Calculated properties

We ran GFN1-xTB (tight binding) on WNbSe4 (tungsten niobium selenide) (No. 187) and found that its cell volume per atom is 18 Å^3/atom.

When the Cu-Ir compound Cu3Ir (No. 194) is calculated with DFT (PBEsol), the E_f is 0.2 eV/atom.

When Ti2ON (P-62m) (2 + 2 superlattice) is calculated with r2SCAN meta-GGA, the E_f is -2.2 eV/atom.

When Rb2CuP (rubidium copper phosphide) (No. 63) is calculated with HSE06 hybrid DFT, the E_f is -0.3 eV/atom.

We ran r2SCAN meta-GGA on the V-Mo compound VMo2 (No. 164) and found that its cell volume per atom is 15 Å^3/atom.

When the V-Fe-Ru compound V2FeRu (No. 123) (1 + 1 superlattice) is calculated with DFT-LDA, the density of states within about 0.4 eV of the Fermi energy is 1.345 states/eV per atom, the electron spin polarization in an energy window around EF is 32.65 % and the maximum site-projected spin moment is 1.246 Bohr magnetons.

When the Ti-Ir-Rh-Zn compound TiIrRhZn (No. 216) is calculated with SCAN (remark: doubtful: it includes the strain energy of another functional's geometry), the E_f is -0.9 eV/atom.

We ran DFT-LDA on a two-dimensional (2D) nanosheet of silicon phosphide (two layers, turned 180°, P over a hollow) and found that its VBM depth below vacuum is 5.4 eV.

We ran DFT (PBEsol) on Zn4S2SeTe (No. 115) and found that its E_f is -0.6 eV/atom.

We ran DFT-LDA on the Cu-Ag-In compound Cu3Ag3In2 (No. 166) (1 + 1 superlattice) and found that its density of states within about 0.4 eV of the Fermi energy is 0.309 states/eV per atom.

When the W-Rh-Ni compound WRh2Ni (No. 38) is calculated with r2SCAN meta-GGA (remark: doubtful: the average over energy may be far from the value at the Fermi level itself, and can even change the other way), the density of states within about 0.4 eV of the Fermi energy is 0.693 states/eV per atom.

We ran DFT (PBEsol) on Hg4SeTe3 (No. 156) and found that its cell volume per atom is 33 Å^3/atom.

When MnCu5 (Amm2) is calculated with r2SCAN+rVV10 (remark: not the ground state; doubtful: it includes the strain energy of another functional's geometry), the E_f is 0.0 eV/atom.

We ran r2SCAN meta-GGA on LuCuSi (lutetium copper silicide) (No. 194) and found that its cell volume per atom is 17 Å^3/atom. Measurements on it find a volume of 17.33 Å³/atom (diffraction).

We ran r2SCAN meta-GGA on Gd2Ir3Rh3C2 (R-3m) (1 + 1 superlattice) and found that its net spin moment is 1.4 Bohr magnetons per atom.

When Zr3Ta3AlIr (R3) (1 + 1 superlattice) is calculated with BEEF-vdW, the cell volume per atom is 19 Å^3/atom.

When CdSiAsP (No. 24) (1 + 1 superlattice) is calculated with DFT (PBEsol), the me* is 0.21 m₀.

When the Gd-Sc-Cu compound GdScCu4 (No. 51) (1 + 1 superlattice) is calculated with DFT (PBEsol), the E_f is -0.2 eV/atom.

We ran MS2 on full-Heusler Ru2VSi (remark: not the ground state) and found that its density of states within about 0.4 eV of the Fermi energy is 0.483 states/eV per atom, its electron spin polarization in an energy window around EF is 94.41 % and its maximum site-projected spin moment is 0.969 Bohr magnetons.

We ran r2SCAN meta-GGA on the Zr-Sn-Pt compound Zr2SnPt (No. 38) (3 + 3 superlattice) (remark: doubtful: it includes the strain energy of another functional's geometry) and found that its E_f is -0.8 eV/atom.

We ran mTASK on wurtzite ZnS (P63mc) and found that its direction-averaged hole mass mh (harmonic mean) is 0.501 m₀. Measurements on it find a hole mass of 0.49 m_e (in the basal plane, top).

We ran DFT-LDA on Fe2Co2Al3Si (iron cobalt aluminum silicide) (No. 123) (4 + 4 superlattice) and found that its density of states within about 0.4 eV of the Fermi energy is 0.777 states/eV per atom, its electron spin polarization in an energy window around EF is -11.13 % and its maximum site-projected spin moment is 0.269 Bohr magnetons.

When a two-dimensional (2D) nanosheet of WSTe (two layers, parallel, S over W) is calculated with r2SCAN+D3(BJ), the cell length a is 3.347 Å, the average nearest-neighbor distance is 2.523 Å, the thickness between the outermost atoms is 10.00 Å and the center-to-center interlayer distance is 6.632 Å.

We ran optPBE-vdW on silver gallium sulfide (No. 115) and found that its cell volume per atom is 22 Å^3/atom. In the lab, AgGaS2 (I-42d) shows a volume of 21.15 Å³/atom (diffraction).

When the Pd-Sn-Pb compound Pd6SnPb (No. 166) (2 + 2 superlattice) is calculated with vdW-DF3-opt2 (remark: doubtful: the k-mesh, or the interpolation on it, may be too coarse), the density of states within about 0.4 eV of the Fermi energy is 0.452 states/eV per atom.

We ran DFT-LDA on the Cu-Ag-Sn compound Cu3Ag3Sn2 (No. 25) (1 + 1 superlattice) and found that its density of states within about 0.4 eV of the Fermi energy is 0.267 states/eV per atom.

We ran DFT (PBEsol) on RuBC (No. 11) (2 + 2 superlattice) and found that its E_f is 0.3 eV/atom.

When the Mo-W-Pt-Pd compound MoWPt4Pd4 (No. 10) (1 + 1 superlattice) is calculated with DFT (PBEsol), the cell volume per atom is 15 Å^3/atom.

We ran HSE06 hybrid DFT on CsSrSb (cesium strontium antimonide) (No. 129) and found that its E_f is -0.9 eV/atom.

When K2ScInO4 (potassium scandium indium oxide) (No. 187) (2 + 2 superlattice) is calculated with r2SCAN meta-GGA, the strong optical absorption onset E_onset at 10 μm⁻¹ is 4.799 eV, the R at 589 nm is 10.50 %, the RI at 589 nm is 1.959, the extinction coefficient at 589 nm is 0.000, the RI at 193 nm is 2.089 and the extinction coefficient at 193 nm is 0.554.

When the Mo-Ir-Co compound MoIr2Co (No. 40) is calculated with r2SCAN meta-GGA, the cell volume per atom is 14 Å^3/atom.

When Nb5RuSiGe (Pmm2) (1 + 1 superlattice) is calculated with vdW-DF-cx (remark: doubtful: it includes the strain energy of another functional's geometry), the E_f is -0.4 eV/atom.